GGA-PBEsol run on Cu2InSn [Amm2] (remark: without LO-TO splitting) finished: highest zone-center phonon = 203 cm⁻¹
r²SCAN run on SrTiNiAs2 [I-4m2] (remark: without LO-TO splitting) finished: highest zone-center phonon = 316 cm⁻¹
PET-MAD-S 1.6+D3(BJ) (machine-learned potential) run on CsCdInCl6 [P312] (remark: without LO-TO splitting) finished: highest zone-center phonon = 275 cm⁻¹
HSE run on PtCuGaIn [F-43m] (remark: without LO-TO splitting) finished: highest zone-center phonon = 159 cm⁻¹
HSE run on Ru3Si2B2 [Cmmm] (remark: without LO-TO splitting) finished: highest zone-center phonon = 1257 cm⁻¹
PET-OMat-S (machine-learned potential) run on Mg4PbP2As2 [P4/mmm] (remark: without LO-TO splitting) finished: highest zone-center phonon = 375 cm⁻¹
GGA-PBEsol run on Hf6NO [R-3] (remark: without LO-TO splitting) finished: highest zone-center phonon = 542 cm⁻¹
GGA-PBEsol run on IrRh6In [P4/mmm] (remark: without LO-TO splitting) finished: highest zone-center phonon = 241 cm⁻¹
rVV10 run on C8H10N2O3 [Cc], at 2 GPa (remark: without LO-TO splitting) finished: highest zone-center phonon = 3219 cm⁻¹
r2SCAN+D3(BJ) run on C24H16 [P21], at 2 GPa (remark: without LO-TO splitting) finished: highest zone-center phonon = 3234 cm⁻¹
r²SCAN run on Zr4N2O5 [I4cm], +1% biaxial strain in the (110) plane (remark: without LO-TO splitting) finished: highest zone-center phonon = 753 cm⁻¹
SevenNet-0 (machine-learned potential) run on LuCuP2 [P4/nmm] (remark: without LO-TO splitting) finished: highest zone-center phonon = 283 cm⁻¹
SevenNet-0 (machine-learned potential) run on LaGaB2O6 [R-3] (remark: without LO-TO splitting) finished: highest zone-center phonon = 1200 cm⁻¹
GGA-PBEsol run on Hf3Co4Al [R-3m] (remark: without LO-TO splitting) finished: highest zone-center phonon = 280 cm⁻¹
GGA-PBEsol run on CrFeIr2 [Pmmm] (remark: without LO-TO splitting) finished: highest zone-center phonon = 271 cm⁻¹
vdW-DF2 run on ZrGaAl2 [P4/mmm] (remark: without LO-TO splitting) finished: highest zone-center phonon = 272 cm⁻¹
PET-OMat-S (machine-learned potential) run on Ti3Pt4 [I4/mmm] (remark: without LO-TO splitting) finished: highest zone-center phonon = 261 cm⁻¹
SevenNet-0 (machine-learned potential) run on ordered ZnS0.8Te0.2 [I-4] (remark: without LO-TO splitting) finished: highest zone-center phonon = 264 cm⁻¹
GGA-PBEsol run on Sc2O3 [R3m] (remark: without LO-TO splitting) finished: highest zone-center phonon = 620 cm⁻¹; vs measured: Sc2O3 (Ia-3): highest zone-centre phonon = 669 cm⁻¹ (powder, Raman)
PET-OMAD-S (machine-learned potential) run on Hf2TiPd4Bi4 [Pm] (remark: without LO-TO splitting) finished: highest zone-center phonon = 207 cm⁻¹
HSE12 run on MgSc2Fe [P4/mmm], -1% biaxial strain in the (001) plane (remark: without LO-TO splitting) finished: highest zone-center phonon = 296 cm⁻¹
PET-OMat-S (machine-learned potential) run on TiCuNiGa [F-43m] (remark: without LO-TO splitting) finished: highest zone-center phonon = 253 cm⁻¹
SevenNet-l3i5 (machine-learned potential) run on CsInBr3 [R-3] (remark: without LO-TO splitting) finished: highest zone-center phonon = 144 cm⁻¹
PET-OMat-S (machine-learned potential) run on ordered InGaSn0.5Ge0.5Se3 [Amm2] (remark: without LO-TO splitting) finished: highest zone-center phonon = 147 cm⁻¹
HSE06+D3 run on CO2-III [Cmce] (remark: without LO-TO splitting) finished: highest zone-center phonon = 2452 cm⁻¹; vs measured: CO2 (alpha-CO2 (cubic), Pa-3): highest zone-centre phonon = 2344 cm⁻¹ (film, 65 K, infrared transmission spectroscopy)
PET-MAD-S 1.6 (machine-learned potential) run on MgCuS2 [P3m1] (remark: without LO-TO splitting) finished: highest zone-center phonon = 369 cm⁻¹
MACE-MPA-0 (machine-learned potential) run on Ag5BiO5 [C2/m] (remark: without LO-TO splitting) finished: highest zone-center phonon = 380 cm⁻¹
GGA-PBEsol run on SrPbHf2O6 [Imm2] (remark: without LO-TO splitting) finished: highest zone-center phonon = 809 cm⁻¹
HSE run on Ta4Os [I4/m] (remark: without LO-TO splitting) finished: highest zone-center phonon = 203 cm⁻¹
SevenNet-l3i5 (machine-learned potential) run on ordered Cd0.2Hg0.8Se0.2Te0.8 [Imm2] (remark: without LO-TO splitting) finished: highest zone-center phonon = 151 cm⁻¹
PET-OMAD-S (machine-learned potential) run on TiV2TaSi4 [Pmm2] (remark: doubtful: it relaxed to a cell whose proportions differ from the given one's by over 8%; without LO-TO splitting) finished: highest zone-center phonon = 436 cm⁻¹
MACE-MPA-0 (machine-learned potential) run on W3Se4 [R-3] (remark: without LO-TO splitting) finished: highest zone-center phonon = 224 cm⁻¹